Computed values

At the DFT-PBEsol level, Ti/C co-doped Al0.67Sc0.33N (8.33% Ti on metal sites, 8.33% C on anion sites) constrained to the flat-layered hexagonal geometry (unstressed, disorder represented by a single Al28Sc16Ti4C4N44 quasirandom cell) (remark: not checked against measurements) shows an a of 3.455 Å and a unit-cell parameter c of 4.298 Å. According to DFT (r2SCAN), layered hexagonal AlN alloyed with Ca and Zr (16.7% and 16.7% of the cation sublattice, respectively), flat layers imposed (Al32Ca8Zr8N48 SQS supercell, one configuration, coherent with wurtzite (0001) at +2% biaxial strain) (remark: not checked against measurements) has an a of 3.376 Å and a unit-cell parameter c of 4.583 Å. According to DFT (LDA), layered hexagonal (held flat) AlN with Ca on 25% of the cation sites and Ge on 25% of the cation sites (stress-free, one quasi-random Al24Ca12Ge12N48 cell) (remark: not checked against measurements) has an a of 3.446 Å and a unit-cell parameter c of 4.369 Å. At the DFT-PBEsol level, perovskite CaTiO3 with 1 La for Ca and 1 Li for Ca in 8 formula units (lowest arrangement found, stress-free, space group Pm, pseudocubic axes a ≤ b ≤ c) (remark: not checked against measurements) shows a lattice constant a of 3.801 Å, a unit cell parameter b of 3.803 Å, a c-axis length of 3.837 Å and a volume per formula unit of 55.45 Å³. At the DFT-PBEsol level, Y-doped layered hexagonal AlN (8.33% of cation sites, layers held flat) (Al44Y4N48 SQS supercell, one configuration, coherent with wurtzite (0001) at -1% biaxial strain) (remark: not checked against measurements) shows an a of 3.142 Å and a unit-cell parameter c of 4.566 Å. According to DFT (LDA), polar orthorhombic (Pca21) HfO2 with La on 12.5% of the cation sites and compensating vacancies on 3.12% of the O sites, with the dopants filling adjacent cation planes in turn, normal to the polar phase's b axis (stress-free, Hf28La4O62 cell) (remark: not checked against measurements) has an a of 5.216 Å, a b-axis lattice parameter of 5.065 Å and a unit-cell parameter c of 5.074 Å. At the r2SCAN+rVV10 level, perovskite-type BaZrO3 in which cerium replaces 1 of the zirconium atoms in 8 formula units (SG R-3, σ_ij = 0, pseudocubic a ≤ b ≤ c) (remark: not checked against measurements) shows a lattice constant a of 4.219 Å, a unit cell parameter b of 4.219 Å, a c-axis length of 4.219 Å, a volume per formula unit of 75.08 Å³, a mean metal–anion–metal bridging angle between octahedra of 169.6 ° and a largest cell-angle deviation Δθ_max from 90° of 0.1 °. According to RPBE, orthorhombic nickel monogermanide (Pnma) (MnP structure, setting with c > a > b) has a lattice constant a of 5.435 Å, a unit-cell parameter b of 3.527 Å and a c-axis length of 5.887 Å. Measurements on it find a = 5.381, b = 3.428, c = 5.811 Å (on the paper's own axes). At the DFT (r2SCAN) level, zb-AlN:Li,P with Li on 8.33% and P on 8.33% of cation sites (unstressed, disorder represented by a single Al40Li4P4N48 quasirandom cell) (remark: not checked against measurements) shows an a of 4.354 Å. At the DFT-PBEsol level, Be/Si co-doped rocksalt GaN with 4.17% Be and 4.17% Si on the cation sites (unstressed, disorder represented by a single Ga44Be2Si2N48 quasirandom cell) (remark: not checked against measurements) shows an a of 4.206 Å. At the DFT (LDA) level, Mg/Ta co-doped rocksalt GaN with 4.17% Mg and 2.08% Ta on the cation sites (unstressed, disorder represented by a single Ga45Mg2TaN48 quasirandom cell) (remark: not checked against measurements) shows an a of 4.194 Å. According to DFT-PBEsol, zb-AlN:Ca,Sn with Ca on 4.17% and Sn on 4.17% of cation sites (unstressed, disorder represented by a single Al44Ca2Sn2N48 quasirandom cell) (remark: not checked against measurements) has an a of 4.433 Å. According to r2SCAN+rVV10, Ba-site co-substituted BaTiO3 perovskite (1 Bi + 1 Na, 8-f.u. cell) (lowest-energy configuration found, zero stress, space group Cm, pseudocubic axes with a ≤ b ≤ c) (remark: not checked against measurements; functionals give different space groups) has a lattice constant a of 3.936 Å, a unit cell parameter b of 3.936 Å, a c-axis length of 4.104 Å, a volume per formula unit of 63.57 Å³ and a mean metal–anion–metal bridging angle between octahedra of 170.1 °. According to DFT-PBEsol, Fe-doped layered hexagonal GaN (4.17% of cation sites, layers held flat) (unstressed, disorder represented by a single Ga46Fe2N48 quasirandom cell) (remark: not checked against measurements) has an a of 3.310 Å and a unit-cell parameter c of 4.716 Å. According to r2SCAN+rVV10, wurtzite-type GaN with chromium substituted on 16.7% of the cation sites (unstressed, disorder represented by a single Ga40Cr8N48 quasirandom cell) (remark: not checked against measurements) has an a of 3.194 Å and a unit-cell parameter c of 5.146 Å. At the DFT (LDA) level, layered hexagonal AlN alloyed with Sr and Si (12.5% and 12.5% of the cation sublattice, respectively), flat layers imposed (unstressed, disorder represented by a single Al36Sr6Si6N48 quasirandom cell) (remark: not checked against measurements) shows an a of 3.376 Å and a unit-cell parameter c of 4.254 Å.